DFT results

Formula & Symmetry & Case & experimental value & Theory & Result \\
\hline
B20 CoSi & - & - & - & B3LYP & spin moment of Co 0.00 μB \\
cubic Cs$_{2}$AgSbCl$_{6}$ & - & - & a = 10.701 Å (powder X-ray diffraction) & r2SCAN+rVV10 & lattice constant a 10.616 Å \\
ZrMo$_{2}$ Laves phase & - & - & - & r2SCAN & elastic constant C33 266 GPa; elastic constant C44 66.6 GPa; elastic constant C66 66.6 GPa \\
Ba6SbB3S12 & P21/c & - & volume = 25.59 Å³/atom (293 K, diffraction) & r2SCAN+D4 & volume 26 Å³/atom \\
alpha-P$_{4}$S$_{3}$ & - & - & - & PBE+D3 & theoretical band gap 2.2 eV \\
Ba$_{5}$Ta$_{4}$O$_{15}$ & P$\bar{3}$m1 & geometry: r2SCAN & optical gap = 3.97 eV (hexagonal layered perovskite, powder, 298 K, UV-vis diffuse reflectance) & evGW0 & theoretical band gap 5.3 eV \\
Ir & - & - & bulk modulus = 355 GPa & vdW-DF2 & bulk modulus 263 GPa \\
Cu6Sn5 & C2/c & - & volume = 17.78 Å³/atom (diffraction) & r2SCAN+D4 & volume 17 Å³/atom \\